DFT results

PBEsol run on GaIn₄PAs₄(0 1 0) surface (Imm2), slab thickness = 8.4 Å finished: conduction band minimum below the vacuum level = 4.1 eV
AM05 run on Mg₅SSe₃Te(1 0 0) surface (Imm2), slab thickness = 6.4 Å finished: conduction band minimum below the vacuum level = 3.0 eV
HSE06 run on Al2NP (R3m), (11-20) surface, 3.5 Å film finished: conduction band minimum below the vacuum level = 2.9 eV
PBE+D3(BJ) run on CdZnCl4 (C2/m), sheet, 1 layer finished: conduction band minimum below the vacuum level = 3.7 eV
r²SCAN run on low cristobalite (SiO₂), (0 0 1) facet, slab thickness = 8.9 Å finished: conduction band minimum below the vacuum level = 4.0 eV [measured: SiO2 (amorphous): electron affinity 0.9 eV (300 K, approximate)]
LDA run on B1 NaH(1 1 0) surface, slab thickness = 11.9 Å finished: conduction band minimum below the vacuum level = 1.4 eV
PBEsol run on Ga₃P₂As(112̄0) surface (P3m1), slab thickness = 7.8 Å finished: conduction band minimum below the vacuum level = 4.2 eV
r2SCAN+rVV10 run on GeSiN₂O(1 0 0) surface (P2₁), slab thickness = 19.2 Å finished: conduction band minimum below the vacuum level = 3.5 eV
PBE run on CdPb₃Te₄(1 0 0) surface (C2/m), slab thickness = 7.3 Å finished: conduction band minimum below the vacuum level = 3.9 eV
LDA run on Sn₂SSe₃ (Cm), isolated sheet, 1-layer (remark: doubtful) finished: conduction band minimum below the vacuum level = 5.5 eV
PBE run on beta-Si₃N₄(0001) surface, slab thickness = 4.4 Å finished: conduction band minimum below the vacuum level = 4.7 eV [measured: Si3N4 (amorphous): electron affinity 2 eV]
PBEsol run on antifluorite Li₂Se(1 1 1) surface, slab thickness = 3.4 Å finished: conduction band minimum below the vacuum level = 1.6 eV
rSCAN run on ZrSeTe (R3m), sheet, 3 layers finished: conduction band minimum below the vacuum level = 5.3 eV
PBE run on Ca₂SrPBi, thin film exposing the (110) face, thickness: approx. 9 Å, indexing: ordered cell, substitution: As for outermost Bi finished: conduction band minimum below the vacuum level = 3.2 eV
revPBE run on Al₂GaAs₃(1 0 0) surface (I4̄m2), slab thickness = 4.1 Å finished: conduction band minimum below the vacuum level = 3.4 eV
PBE run on theta-Al2O3 (C2/m), (100) surface, 17.2 Å film finished: conduction band minimum below the vacuum level = 2.6 eV [measured: Al2O3 (amorphous): electron affinity 3 eV]
r²SCAN run on Li2CaSiO4 (I-42m), (100) surface, 5.0 Å film finished: conduction band minimum below the vacuum level = 2.8 eV
PBE+D3(BJ) run on chalcopyrite GaAgS₂(1 1 0) surface (I4̄2d), slab thickness = 6.0 Å finished: conduction band minimum below the vacuum level = 3.8 eV
HSE06 run on ScYN₂(1 1 0) surface (P4/mmm), slab thickness = 7.1 Å finished: conduction band minimum below the vacuum level = 2.6 eV
RPBE run on c-BN(1 1 0) surface, slab thickness = 7.6 Å finished: conduction band minimum below the vacuum level = 3.9 eV [measured: BN (cubic, F-43m): electron affinity -0.3 eV]
PBEsol run on GeCrTe₃, chromium-site scandium in a sheet, sublattice concentration 1/6 finished: conduction band minimum below the vacuum level = 4.6 eV
LDA run on Ga2PSb, (11-20) film, about 8 Å thick, with As for the outermost Sb finished: conduction band minimum below the vacuum level = 4.2 eV
PBE+D3(BJ) run on Sb₂OS₂ (P4/nmm), isolated sheet, 1-layer finished: conduction band minimum below the vacuum level = 4.1 eV
HSE06@PBE run on Al3BN4, sheet finished: conduction band minimum below the vacuum level = 2.1 eV
PBEsol run on GaSc₂N₃(101̄0) surface (P3̄m1), slab thickness = 5.5 Å finished: conduction band minimum below the vacuum level = 3.4 eV
LDA run on ZnGeN2 (R3m), (11-20) surface, 4.8 Å film finished: conduction band minimum below the vacuum level = 5.3 eV
r2SCAN+rVV10 run on 2H-MoTe₂ (P6₃/mmc), isolated sheet, N = 4 layers finished: conduction band minimum below the vacuum level = 4.0 eV [measured: MoTe2 (P63/mmc): electron affinity 4.14 eV (film, 5.6 nm, UPS valence edge combined with the Tauc gap)]
HSE06@PBE run on TlI (Cmcm), isolated sheet, N = 4 layers finished: conduction band minimum below the vacuum level = 2.8 eV [measured: TlI (Cmcm): electron affinity 3 eV (p-type)]
BLYP run on Ga₃As₂Sb(0 1 0) surface (Cc), slab thickness = 10.7 Å finished: conduction band minimum below the vacuum level = 3.5 eV
PBEsol run on GaCl₂(0 0 1) surface (Pnna), slab thickness = 9.5 Å finished: conduction band minimum below the vacuum level = 3.3 eV
r²SCAN run on rock-salt SnSe (Fm-3m), (110) surface, 12.6 Å film finished: conduction band minimum below the vacuum level = 3.8 eV [measured: SnSe (orthorhombic (GeS-type, Pnma)): electron affinity 4.03 eV ((100) face, photoemission plus optical absorption)]
PBEsol run on GaN, thin film exposing the (001) face, ca. 8 Å thick finished: conduction band minimum below the vacuum level = 4.4 eV